Calculated properties

BaZnInPb2 [No. 107] / DFT (r2SCAN) / V/N 30 Å^3/atom
La2NiRh [Amm2] / DFT (r2SCAN) / V/N 23 Å^3/atom
TlNd3Te2 [No. 12] / DFT (r2SCAN) / V/N 33 Å^3/atom
Mo11RuSi24 [No. 1] / DFT (r2SCAN) / V/N 13 Å^3/atom
Ru3Si [No. 123] / DFT (r2SCAN) / V/N 13 Å^3/atom
SrLa8Sc7O24 [No. 2] / hybrid DFT (HSE06) / V/N 14 Å^3/atom
MgBeSi2P4 [No. 82] / DFT (r2SCAN) / V/N 19 Å^3/atom
Zr3AuN [Cmcm] / DFT (r2SCAN) / V/N 18 Å^3/atom
lithium tellurate [No. 91] / hybrid DFT (HSE06) / V/N 11 Å^3/atom; vs measured: volume 10.82 Å³/atom (diffraction)
LiPdIn2 [Fm-3m] / DFT (r2SCAN) / V/N 18 Å^3/atom
Zr3Sn [No. 221] / DFT (r2SCAN) / V/N 22 Å^3/atom; vs measured: Zr3Sn (Pm-3n): volume 22.31 Å³/atom (diffraction)
Li4FeW2SbO12 [P1] / r²SCAN+U / V/N 10 Å^3/atom
MgCdSi2Sb4 [No. 82] / DFT (r2SCAN) / V/N 30 Å^3/atom
YAgSi [No. 189] / DFT (r2SCAN) / V/N 20 Å^3/atom
SrCoGa4 [No. 51] / DFT (r2SCAN) / V/N 18 Å^3/atom
Heusler MgNi2Sb / DFT (LDA) / V/N 14 Å^3/atom; vs measured: volume 13.84 Å³/atom (diffraction)
DyCd4 [Imma] / DFT (r2SCAN) / V/N 23 Å^3/atom
SrSc2O2 [No. 139] / r²SCAN+rVV10 / V/N 23 Å^3/atom
PbTiO4 [I41md] / DFT (r2SCAN) / V/N 12 Å^3/atom
Ca2LaGeN [No. 123] / r²SCAN+rVV10 / V/N 23 Å^3/atom
IrZn7Ge8As12P4 [No. 1] / DFT (r2SCAN) / V/N 22 Å^3/atom
Ni2Ru [No. 12] / DFT (r2SCAN) / V/N 12 Å^3/atom
ScSF [No. 59] / optB86b-vdW / V/N 19 Å^3/atom
V3N2 [No. 167] / r²SCAN+rVV10 / V/N 10 Å^3/atom